Computed values

[LAK] LBO (LiB3O5): cell volume per atom = 8.9 Å3/atom [experiment: volume 9.09 Å³/atom (98 K, diffraction)]
[LC-ωPBE] CsCl-type CsBr (Pm-3m), on the r2SCAN+rVV10 structure: calculated band gap Eg = 10.88 eV [experiment: band gap 7.3 eV]